We ran r²SCAN+U on the magnesium nickel manganese fluoride MgNiMnF6 in #33 and found that its calculated E_g (direct) is 3.74 eV.
When KSiB3 in #166 is calculated with HSE06, the calculated E_g (direct) is 3.26 eV.
When KCuHfTeSe2 in #63 is calculated with HSE06, the calculated E_g (direct) is 0.56 eV and the calculated band gap including spin-orbit coupling is 0.44 eV.
We ran HSE06+D3 on BONH2 in P212121 and found that its calculated E_g (direct) is 5.67 eV, its mass per unit volume is 1.55 g/cm³ and its energy above the lowest-energy combination of other phases is 78 meV/atom.
When CdZn3(CN2)4 in #5 is calculated with HSE06, the calculated E_g (direct) is 4.07 eV.
We ran HSEsol on the sodium calcium bromide NaCaBr5 in #62 and found that its calculated E_g (direct) is 2.93 eV, its calculated band gap including spin-orbit coupling is 2.85 eV, its mass per unit volume is 3.24 g/cm³ and its energy above the lowest-energy combination of other phases is 35 meV/atom.
We ran HSE06 on HfAlCN in #156 and found that its calculated E_g (direct) is 3.10 eV.
We ran HSE06 on the copper indium gallium oxide Cu2InGaO4 in #164 and found that its calculated E_g (direct) is 3.02 eV, its mass per unit volume is 6.32 g/cm³ and its energy above the lowest-energy combination of other phases is 53 meV/atom.
When the indium aluminum arsenide InAl4As5 in #82 is calculated with HSE06, the calculated E_g (direct) is 2.41 eV and the calculated band gap including spin-orbit coupling is 2.03 eV.
We ran HSE06 on La2W2O9 in I213 and found that its calculated E_g (direct) is 4.67 eV and its calculated band gap including spin-orbit coupling is 4.48 eV.
We ran HSE06 on Sr2SnO4 in P42/ncm and found that its calculated E_g (direct) is 4.56 eV and its calculated band gap including spin-orbit coupling is 4.57 eV. Measurements on Sr2SnO4 (Cmce) find an optical gap of 4.6 eV (roughly, at an unstated temperature, by optical absorption).
When Rb4Pt3S5 in R-3 is calculated with HSE06, the calculated E_g (direct) is 2.71 eV.
When LaNiAsO6 in #182 is calculated with HSE06, the calculated E_g (direct) is 3.22 eV.
When In4P2Te3 in #44 is calculated with HSE06, the calculated E_g (direct) is 0.45 eV.
We ran HSE06 on LiThSbO in P4/nmm and found that its calculated E_g (direct) is 0.83 eV.
When the erbium copper oxide ErCuO2 in #194 is calculated with HSE06 (remark: 4f levels left out), the calculated E_g (direct) is 4.09 eV.